DFT results

formula, space group, case, method, result, experiment
gamma-germanium nitride, #227, "+2% [001] uniaxial strain, lateral dimensions fixed", PBEsol, lowest Γ-point phonon frequency excluding acoustic modes (imaginary reported as negative) 141.7 cm⁻¹, -
AgHg2AlTe4, #121, at p = 3 GPa, r2SCAN, lowest Γ-point phonon frequency excluding acoustic modes (imaginary reported as negative) 12.65 cm⁻¹, -
HfSnO4, #141, -, PBEsol, lowest Γ-point phonon frequency excluding acoustic modes (imaginary reported as negative) 51.45 cm⁻¹, -
BeCuGaSe3, #8, -, SevenNet-0+D3(BJ) (machine-learned potential), lowest Γ-point phonon frequency excluding acoustic modes (imaginary reported as negative) 66.27 cm⁻¹, -
ordered Cd0.25Hg0.75Te, #121, at p = 2 GPa, PBEsol, lowest Γ-point phonon frequency excluding acoustic modes (imaginary reported as negative) 13.41 cm⁻¹, -
Na2Ag2Al, #71, -, PET-OMAD-S (machine-learned potential), lowest Γ-point phonon frequency excluding acoustic modes (imaginary reported as negative) 63.42 cm⁻¹, -
PdNi2Al, #123, -0.5% axial strain in the [001] direction, PBEsol, lowest Γ-point phonon frequency excluding acoustic modes (imaginary reported as negative) 154.6 cm⁻¹, -
YAu2Si2, #139, at the lattice parameters of YFe2Si2, LDA, lowest Γ-point phonon frequency excluding acoustic modes (imaginary reported as negative) 106.9 cm⁻¹, -
BaGeAs2O8, #12, "biaxially strained by +1% in the (001) plane, cell otherwise fixed", PBEsol, lowest Γ-point phonon frequency excluding acoustic modes (imaginary reported as negative) 47.82 cm⁻¹, -
K2PtAs2, #63, at the lattice parameters of K2PtP2, r2SCAN, lowest Γ-point phonon frequency excluding acoustic modes (imaginary reported as negative) 25.09 cm⁻¹, -
Sr2CuO4, #139, at p = 8 GPa, r2SCAN, lowest Γ-point phonon frequency excluding acoustic modes (imaginary reported as negative) 138.6 cm⁻¹, -
CdI2-type silicon disulfide, #164, -1% axial strain in the [11-20] direction, r2SCAN+D3(BJ), lowest Γ-point phonon frequency excluding acoustic modes (imaginary reported as negative) 240.8 cm⁻¹, -
HfPdZn2, #216, -, HSE12, lowest Γ-point phonon frequency excluding acoustic modes (imaginary reported as negative) 122.4 cm⁻¹, -
Ga2Al2AsP3, #156, -, PET-OMat-S (machine-learned potential), lowest Γ-point phonon frequency excluding acoustic modes (imaginary reported as negative) 55.85 cm⁻¹, -
cadmium silicon phosphide, #122, (001)-plane biaxial strain: -0.5%, PBEsol, lowest Γ-point phonon frequency excluding acoustic modes (imaginary reported as negative) 63.49 cm⁻¹; average lattice thermal conductivity at 300 K 12.77 W/m-K; in-plane (⊥ c) lattice thermal conductivity at 300 K 13.15 W/m-K; κL along the c axis at 300 K 12.01 W/m-K; direction-averaged lattice contribution to the thermal conductivity at 300 K with every element isotopically pure 13.16 W/m-K, unstrained CdSiP2 (I-42d): thermal conductivity = 13.6 W/(m K) (295 K)
iron diantimonide, #140, -, PBEsol, lowest Γ-point phonon frequency excluding acoustic modes (imaginary reported as negative) 67.84 cm⁻¹, -
ThO2, Fm-3m, at 6 GPa, r2SCAN, lowest Γ-point phonon frequency excluding acoustic modes (imaginary reported as negative) 296.1 cm⁻¹; average lattice thermal conductivity at 300 K 22.64 W/m-K; direction-averaged lattice contribution to the thermal conductivity at 300 K with every element isotopically pure 22.66 W/m-K, "ThO2 (fcc, Fm-3m) at ambient pressure: thermal conductivity = 9.7 W/(m K) (298 K)"
GaAlSSe2, Cc, -1.5% biaxial strain in the (001) plane, PET-MAD-S 1.6 (machine-learned potential), lowest Γ-point phonon frequency excluding acoustic modes (imaginary reported as negative) 66.67 cm⁻¹, -
Y3Tl3ZrTe8, #166, -, r2SCAN, lowest Γ-point phonon frequency excluding acoustic modes (imaginary reported as negative) 25.98 cm⁻¹; average lattice thermal conductivity at 300 K 0.765 W/m-K; in-plane (⊥ c) lattice thermal conductivity at 300 K 0.873 W/m-K; κL along the c axis at 300 K 0.551 W/m-K; direction-averaged lattice contribution to the thermal conductivity at 300 K with every element isotopically pure 0.768 W/m-K, -
BeCdO2, #31, -, HISS+SOC, lowest Γ-point phonon frequency excluding acoustic modes (imaginary reported as negative) 77.99 cm⁻¹, -
Cd3Cu, P4/mmm, -, PBEsol, lowest Γ-point phonon frequency excluding acoustic modes (imaginary reported as negative) 53.44 cm⁻¹, -
Sr2TeI2, P-3m1, "+2% biaxial strain in the (0001) plane, other dimensions held", rVV10, lowest Γ-point phonon frequency excluding acoustic modes (imaginary reported as negative) 42.71 cm⁻¹, -
Ru8Ga, I4/mmm, on the lattice of Cu8Ga, PBEsol, lowest Γ-point phonon frequency excluding acoustic modes (imaginary reported as negative) 192.3 cm⁻¹, -
ordered InP0.4Sb0.6, #119, -, PET-MAD-S 1.6 (machine-learned potential), lowest Γ-point phonon frequency excluding acoustic modes (imaginary reported as negative) 36.96 cm⁻¹; average lattice thermal conductivity at 300 K 10.69 W/m-K; in-plane (⊥ c) lattice thermal conductivity at 300 K 12.23 W/m-K; direction-averaged lattice contribution to the thermal conductivity at 300 K with every element isotopically pure 10.73 W/m-K, -